## NbON (Pca2$_1$, No. 29)
r2SCAN results
atomic volume: 10.5 Å³/atom
expt.: NbON (P21/c): volume 10.65 Å³/atom (diffraction)

## In2SiS4 (I222)
r2SCAN+rVV10, averaged at 300 K results
⟨m$_h$*⟩: 1.55 m₀

## MnAgAs (P4/nmm)
r2SCAN results
E$_f$: -0.22 eV per atom

## AlIrY (Pnma, No. 62)
PBE results
net transport spin polarization along the majority-spin direction: 0.0 %

## TiMoSn (Cmcm), element: Sn
PBEsol, harmonic results
lowest non-acoustic phonon frequency at Γ using the PBEsol functional (negative values denote imaginary modes): 110 cm-1
ω$_{max}$(Γ) (PBEsol, no NAC): 292 cm-1
lowest phonon frequency at cell-doubling q-points (PBEsol, negative if imaginary): 78 cm-1
PBEsol frequency of the most unstable phonon mode (negative, or 0 if no mode is unstable): 0 cm-1
maximum phonon frequency (PBEsol): 292 cm-1
centroid of the PBEsol phonon density of states: 180 cm-1

## YRhH3 (Pm-3m)
r2SCAN results
density: 6.67 g/cm^3
cohesive energy (E$_{coh}$): 3.94 eV per atom
DOS at E$_F$: 0.304 per eV per atom

## Ni$_2$Po$_2$Br (R$\bar{3}$m, No. 166)
r2SCAN, from the Fermi surface results
mean free-carrier plasma frequency ω$_{pl}$: 3.51 eV

## 2H-ZnS, temperature: 300, bands: hse06, carriers: holes, doping: 19
strained cells' stresses (r2SCAN) results
longitudinal elastic constant c$_l$ (input to AMSET): 125 GPa

## ReYB$_2$ (Pnma, No. 62)
r2SCAN results
computed band gap: 0.00 eV

## MnTiO3 (Pnma)
r2SCAN results
computed smallest direct gap: 1.40 eV

## Re$_2$WTi (Fm$\bar{3}$m, No. 225)
r2SCAN results
density: 16.58 g/cm^3
energy relative to the most stable decomposition products: -70 meV atom⁻¹
cohesive energy (E$_{coh}$): 7.33 eV per atom
DOS at E$_F$: 0.27 per eV per atom

## Sb$_2$OF$_4$ (Cm, No. 8)
the Bethe-Salpeter equation (on r2SCAN's bands) results
S$_1$ exciton binding energy (BSE): 1.173 eV
splitting between the lowest singlet and the lowest bright exciton: 0.000 meV
first bright exciton's total oscillator strength: 0.45 per nm³
oscillator strength of the first bright exciton along its strongest polarization direction: 1.4 per nm³
singlet–triplet energy gap ΔE$_{ST}$: 1386.6 meV

## GaZn$_3$Li$_2$ (P6$_3$/mmc, No. 194)
r2SCAN, for the best-conducting or the mean polarisation results
energy ħω_pl of the lowest plasma resonance (highest-conductivity or mean polarisation): 12.39 eV

## Na2PtH6 (Fm-3m)
r2SCAN+rVV10 results
shear elastic modulus: 18.7 GPa
modulus of elasticity: 45.8 GPa

## CsAs (P-62m)
r2SCAN+rVV10 results
atomic volume: 43.0 Å³/atom

## CsKCl2F2 (P4/mmm)
r2SCAN results
remark: without LO-TO splitting
highest optical phonon frequency at Γ: 433 cm-1